First-principles data

[r²SCAN+rVV10] NbO2(ClO2) [P21]: cell volume per atom = 14.4 Å^3/atom
[r²SCAN+rVV10] NaNbSe2 [P6_3/mmc]: heat of formation = -1.19 eV per atom
[r²SCAN+rVV10] Tl4V2O6(OH)2·H2O [C2]: volumetric mass density = 6.19 g/cc, cohesive energy E_c = 4.43 eV per atom
[r²SCAN, of the electrons alone, at long wavelengths] BaSrHf2O6 [Cmcm]: refraction index = 2.053, optical anisotropy Δn = 0.016
[r²SCAN+rVV10] CaSn2F6 [Cmc21]: heat of formation = -3.04 eV per atom
[DFT-r2SCAN] Li3SnSb3Te7 [R3]: m_h* along the heaviest direction = 0.34 m_e, hole DOS mass = 0.46 m_e, VB1–VB2 splitting at the VBM = 0.91 eV, minimum VB1–VB2 splitting over states near the VBM = 0.61 eV, conduction-band complexity factor = 24.2
[r²SCAN+rVV10] KBe2H2F3 [P31m]: cell volume per atom = 11.8 Å^3/atom
[G₀W₀@r²SCAN] CsSnCl3 [R3m]: smallest direct quasiparticle gap from G0W0 on top of r2SCAN = 2.50 eV, energy difference between the lowest direct and fundamental quasiparticle gaps (G₀W₀, r²SCAN starting point) = 0.00 eV [experiment: CsSnCl3 (cubic perovskite, Pm-3m): band gap = 2.83 eV (powder, 300 K, UV-visible diffuse reflectance)]
[DFT-r2SCAN] LiBaSb [P6_3/mmc]: calculated band-gap energy = 1.10 eV
[DFT-r2SCAN] Ti2Pd3 [Cmcm]: solar absorptivity of a planar surface = 47 %, plasmonic quality factor −ε_1/ε_2 at 633 nm = 0.00, 633 nm reflectivity = 46 %, T_vis (daylight, 10 nm thick film) = 23 %, variation of reflectance R with polarisation at 633 nm = 9 points, ratio of the second-largest to the largest principal plasma energy = 0.95
[DFT-r2SCAN] TlSeH [P2_1/m]: conduction-band effective mass = 0.38 m_e
[DFT-PBEsol] LaPdP [P63/mmc]: smallest principal value of the phonon-limited resistivity tensor at 300 K = 40.36 μΩ·cm, resistivity anisotropy ρ_max/ρ_min = 4.68, resistivity due to phonon scattering at 77 K, calculated with Ziman's formula = 9.02 μΩ·cm, phonon-limited temperature coefficient of resistivity α (300 K) = 0.36 % per K, Drude scattering time τ at 300 K = 22.1 fs, DFT-PBEsol intraband plasma frequency = 2.01 eV
[DFT-r2SCAN] LiScPd3 [Cmmm]: volumetric mass density = 8.08 g/cc, decomposition energy (negative if stable) = 24 meV/atom, cohesive energy E_c = 4.31 eV per atom, density of states at the Fermi level = 0.26 per eV per atom
[r²SCAN+rVV10] Rb2ZnO2 [I4/mmm]: volumetric mass density = 3.98 g/cc, decomposition energy (negative if stable) = 41 meV/atom, cohesive energy E_c = 3.24 eV per atom
[Boltzmann equation in PBEsol] La2CeO4Se [P4/mmm], temperature: 300: mean κ_L at 300 K (BTE, PBEsol) = 7.01 W m⁻¹ K⁻¹
[r²SCAN+rVV10] AgZn4Te4Br [Cm]: cell volume per atom = 28.4 Å^3/atom
[DFT-HSE06] InCrTe3 [R3c]: calculated band-gap energy = 0.00 eV
[r²SCAN+rVV10] PbGeTeO6 [P312]: net magnetization = 0.00 μB per atom
[r²SCAN+D3] Ar3Hg [P6_3/mmc]: heat of formation = 0.07 eV per atom
[DFT-PBEsol] YPd2Al [Fm-3m], wavelength: 633, thickness: 10: C* = 31, solar absorptivity of a planar surface = 34 %, visible light transmittance of a 10 nm thick film = 64 %, hyperbolic bandwidth = 0.00 eV
[r²SCAN+rVV10] Cs2LiVO4 [Pmn2_1]: calculated smallest valence-to-conduction band separation at the same k-point = 4.32 eV
[r²SCAN, from the optical spectrum] YMgPdSn [F-43m]: Drude plasma energy ħω_p = 4.94 eV
[r²SCAN+rVV10] Na2CuSb [Cmcm]: volumetric mass density = 4.01 g/cc, decomposition energy (negative if stable) = 37 meV/atom, cohesive energy E_c = 2.65 eV per atom
[DFT-PBEsol] K3PtH6 [P-3m1]: maximum on-site magnetic moment = 0.03 μB, μ_0M_s = 0.05 T, unsigned degree of spin polarisation at E_F = 29 %